Simulation summary

According to PBEsol, In2AlSb3 in P3m1 has a calculated lowest direct band-gap energy E_dir of 0.363 eV. At the HSE06@PBE level, vacancy-ordered double perovskite Rb2SnCl6 in Fm-3m shows a calculated lowest direct band-gap energy E_dir of 3.830 eV. Measurements on it find an optical gap of 4.42 eV (powder, diffuse reflectance). According to HSE06@PBE, ferroelectric LiNbO3 in R3c (uniaxial [0001] strain of -1.2%) has a calculated lowest direct band-gap energy E_dir of 5.508 eV. In experiments on unstrained LiNbO3 (R3c), the smallest direct gap is 4.3 eV (single crystal, 298 K, direct transition). According to AM05, K2AgSbCl6 in Fm-3m has a calculated lowest direct band-gap energy E_dir of 2.300 eV. At the r2SCAN level, LaYAl2O6 in P4/mmm shows a calculated lowest direct band-gap energy E_dir of 4.036 eV. According to LDA, BiOF in R-3m has a calculated lowest direct band-gap energy E_dir of 2.818 eV. When BiOF (matlockite (PbFCl) type, P4/nmm) is measured, the band gap is 3.6 eV. At the WC level, ordered Ta0.5Nb0.5N in C2 (uniaxial [100] strain of -1.2%) shows a calculated lowest direct band-gap energy E_dir of 0.447 eV. At the PBEsol level, SrPbHfTiO6 in I-4 (+1% biaxial strain in the (100) plane) shows a calculated lowest direct band-gap energy E_dir of 2.671 eV. At the PBE level, Li2CaTa2O7 in I4/mmm (on the lattice of Li2SrTa2O7) shows a calculated lowest direct band-gap energy E_dir of 2.755 eV. According to PBE0, sulvanite-type Cu3TaSe4 has a calculated lowest direct band-gap energy E_dir of 3.763 eV. According to PBEsol, Cs2NiF6 in Fm-3m has a calculated lowest direct band-gap energy E_dir of 1.820 eV. At the r2SCAN level, double perovskite Sr2MgWO6 in I4/m (uniaxial [001] strain of +0.8%) shows a calculated lowest direct band-gap energy E_dir of 3.353 eV. In the lab, unstrained Sr2MgWO6 (I4/m) shows an optical gap of 3.6 eV (onset of absorption, approximate).